DFT-PBE predicts that a (11-20)-oriented surface of MgSe₂Zn [P3m1, no. 156] (slab thickness = 6.1 Å) has an E_vac − E_VBM of 5.99 eV.
PBEsol+D3(BJ)-ATM predicts that a (110)-oriented surface of aluminum arsenide (AlAs) (slab thickness = 16.2 Å) has an E_vac − E_VBM of 5.36 eV. Experiment gives AlAs (F-43m) an ionisation energy of 6 eV.
HSE06@PBE predicts that a two-dimensional structure of 2H ε-gallium selenide (1L) has an E_vac − E_VBM of 6.33 eV. Experiment gives GaSe (P-6m2) an ionisation energy of 5.4 eV (ultraviolet photoemission in ultrahigh vacuum).
DFT-HSE06 predicts that a neutral W vacancy in a sheet of WS2 (36-atom cell) has an E_vac − E_VBM of 6.10 eV.